Simulation summary

According to HSE06, MgHg₃S₂Te₂ (R3m, rhombohedral) (+2% biaxial strain parallel to (0001)) has a mean atomic volume of 30.8 Å3/atom. At the TM level, L12 Fe₃Pt (+1.2% biaxial strain parallel to (110)) shows a mean atomic volume of 12.7 Å3/atom. Measurements on unstrained Fe3Pt (Pm-3m) find a volume of 14.49 Å³/atom (diffraction). According to LDA, Hf₂Ti₂O (P3̄m1, trigonal) has a mean atomic volume of 15.6 Å3/atom. At the PBEsol level, CaMn₂Ge₂ (Fmmm, orthorhombic) shows a mean atomic volume of 16.7 Å3/atom. Experimentally, CaMn2Ge2 (I4/mmm) has a volume of 18.92 Å³/atom (diffraction). According to r2SCAN+D4+SOC, Mg2CuAlSe4 (I-42m) has a mean atomic volume of 23.6 Å3/atom. At the HISS level, antiperovskite La₃AlC shows a mean atomic volume of 28.7 Å3/atom. At the PBEsol+D3(BJ) level, Mg₂SnSiAs₄ (I4̄, tetragonal) shows a mean atomic volume of 25.1 Å3/atom. At the LDA level, KRb₂F₃ (I4/mmm, tetragonal) (remark: doubtful: it relaxed to a cell whose proportions differ from the given one's by over 8%) shows a mean atomic volume of 25.8 Å3/atom. According to WC, Ga₂AlN₃ (I4̄m2, tetragonal) has a mean atomic volume of 11.2 Å3/atom. According to r2SCAN+D3(BJ)-ATM+SOC, Heusler ScCu2In (Fm-3m) has a mean atomic volume of 15.9 Å3/atom. Measurements on ScCu2In (Fm-3m) find a volume of 16.09 Å³/atom (diffraction). According to r2SCAN, Ga₂AlNP₂ (I4̄m2, tetragonal) (-1.5% strain applied along the [001] axis) has a mean atomic volume of 16.9 Å3/atom. According to LDA, Rb₂Zn₂OS₂ (C2/m, monoclinic) has a mean atomic volume of 20.6 Å3/atom. According to r2SCAN, AlIn₂GaO₄F₄ (Cm, monoclinic) has a mean atomic volume of 13.3 Å3/atom. At the r2SCAN level, FePtNi (I4mm) shows a mean atomic volume of 12.8 Å3/atom. According to r2SCAN+SOC, LaRhAs (I41md) (-0.75% biaxial strain in the (001) plane) has a mean atomic volume of 21.9 Å3/atom. In the lab, unstrained LaRhAs (I41md) shows a volume of 21.84 Å³/atom (diffraction). At the r2SCAN+rVV10 level, rhombohedral graphite (C) (R-3m) (-1.6% biaxial strain in the (0001) plane) shows a mean atomic volume of 8.4 Å3/atom. In the lab, unstrained C (R-3m) shows a volume of 8.74 Å³/atom (diffraction). According to GFN1-xTB (tight binding), In2Al2P3N (Pmm2) has a mean atomic volume of 21.2 Å3/atom. According to HSE06, BaSr₃O₄ (Pm3̄m, cubic) (+2% biaxial strain parallel to (001)) has a mean atomic volume of 18.7 Å3/atom. At the SevenNet-0+D3(BJ) (machine-learned potential) level, BiSbSTeSe (Cm, monoclinic) shows a mean atomic volume of 27.9 Å3/atom. At the PBEsol level, MgY₂Ag (P4/mmm, tetragonal) shows a mean atomic volume of 24.5 Å3/atom. At the rMS-RPBEl level, Cs₂MnF₂Cl₄ (I4/mmm, tetragonal) shows a mean atomic volume of 33.9 Å3/atom. At the PBEsol level, In₃As₂ (P3̄m1, trigonal) shows a mean atomic volume of 25.3 Å3/atom. According to PET-MAD-S 1.6 (machine-learned potential), HfZrMo₂Si₂ (Cm, monoclinic) has a mean atomic volume of 16.5 Å3/atom. At the r2SCAN level, RbYS2 (R-3m) shows a mean atomic volume of 27.4 Å3/atom. When it is measured, the volume is 26.95 Å³/atom (302 K, diffraction). According to BEEF-vdW, WCu₃ (Pmm2, orthorhombic) has a mean atomic volume of 13.4 Å3/atom. At the PET-OMat-S (machine-learned potential) level, LiAgGa₂Te₄ (I4̄, tetragonal) (+1.2% strain applied along the [110] axis) shows a mean atomic volume of 31.3 Å3/atom. At the r2SCAN+rVV10 level, MoPAs (Cmc21) shows a mean atomic volume of 15.7 Å3/atom. According to r2SCAN, Co₂Ge₂STe₃ (R3m, rhombohedral) has a mean atomic volume of 22.4 Å3/atom. At the rVV10 level, Nb₂SiC (P6₃/mmc, hexagonal) shows a mean atomic volume of 14.2 Å3/atom. At the PET-MAD-S 1.6+D3(BJ) (machine-learned potential) level, Mg2Cd4ZnSe7 (R3m) shows a mean atomic volume of 26.7 Å3/atom. At the PET-OMat-S (machine-learned potential) level, Ru₅Al (P6̄2m, hexagonal) shows a mean atomic volume of 13.8 Å3/atom. At the r2SCAN level, K₂Li₄BiAs (Pmm2, orthorhombic) shows a mean atomic volume of 26.2 Å3/atom.